Calculated properties

* Cu2 In1 S4 Sc1 [I-4], ε_biax = -0.75% in the (100) plane: MACE-MPA-0 (machine-learned potential) volume 21.6 Å³/atom
* rock-salt ScSb [Fm-3m]: PET-OMat-S (machine-learned potential) volume 25.6 Å³/atom; vs observed: volume 25.14 Å³/atom (diffraction)
* Au1 Ga1 Te2 [P3m1], ε_biax = -2% in the (0001) plane: PET-MAD-S 1.6 (machine-learned potential) volume 30.1 Å³/atom
* Nb3 O9 Pb2 Sn1 [P-3m1]: PET-OMAD-S (machine-learned potential) volume 13.2 Å³/atom
* La2CdS4 [Fd-3m]: optB88-vdW volume 29.4 Å³/atom
* Fe1 V1 Zn12 [Cmmm]: DFT (PBE) volume 15.6 Å³/atom
* Ca1 Si2 [Fm-3m]: vdW-DF volume 25.9 Å³/atom; vs observed: Ca1 Si2 (P-3m1): volume 22.25 Å³/atom (diffraction)
* ScTaC2 [R-3m]: DFT (PBEsol) volume 11.4 Å³/atom
* C2 Eu2 Lu1 Ni7 [P63/mmc]: PBE+U volume 13.6 Å³/atom
* Nb1 O8 Ru1 V2 [C2/m]: vdW-DF-C09 volume 10.3 Å³/atom
* Au1 Cl1 [P63mc]: r2SCAN meta-GGA volume 22.8 Å³/atom
* Lu1 Nb1 O4 [P-4m2]: r2SCAN meta-GGA volume 11.2 Å³/atom